First-principles data

formula, symmetry, system, method, remark, result, expt.
alpha-Ge3N4, -, -, HSE06@PBE, -, computed band gap 3.7 eV, -
CsCl-type RuAl, -, -, LDA, without LO-TO splitting, highest zone-center phonon 327 cm-1, -
NaLaO2, I41/amd, -, PBE, without LO-TO splitting, highest zone-center phonon 365 cm-1, -
W4S5Se3, Pm, -, PBE+D3(BJ), -, density 8.541 g/cm³; mean distance to the nearest neighbour 2.437 Å; lattice constant a 5.536 Å; lattice constant b 3.201 Å; lattice constant c 12.43 Å; β of the conventional cell 90.51 °, -
AuO2, Fd-3m, -, MACE-MPA-0 (machine-learned potential), -, lowest optical phonon at the zone centre (negative if imaginary) 103.8 cm⁻¹, -
1T-SnSe2, P-3m1, +1.5% uniaxial strain along [11-20], MACE-MPA-0+D3(BJ) (machine-learned potential), -, volume 26 Å³/atom, unstrained SnSe2 (P-3m1): volume = 25.74 Å³/atom (diffraction)
SnGeO3, C2/m, -, rev-vdW-DF2, -, computed band gap 0.8 eV, -
AlGa2N3, Cmc2_1, +1.2% uniaxial strain along [010], PBEsol, -, volume 11 Å³/atom, -
Ru, Fm-3m, -, PBE, -, volume 14 Å³/atom, Ru (P63/mmc): volume = 13.55 Å³/atom (diffraction)
K3GaTe3, P2_1/c, -, HSE06, -, computed smallest direct gap 2.554 eV, -
SnZnO2, P4mm, -, optB88-vdW, -, electron effective mass 0.54 m_e, -
SnO2, P4_2/nmc, -, LAK, -, volume 12 Å³/atom, SnO2 (P42/mnm): volume = 11.92 Å³/atom (diffraction)
MgPb2TeO6, Fm-3m, -, mBJ+SOC, -, electron effective mass 0.43 m_e, -
wurtzite AlN, P63mc, -, PBEsol, -, volume 11 Å³/atom, volume = 10.43 Å³/atom (diffraction)
Ta5SiC6, P31m, -, r²SCAN, -, volume 13 Å³/atom, -
ScRuZn2, Fm-3m, -, MACE-MPA-0 (machine-learned potential), -, formation energy -0.3 eV/atom, -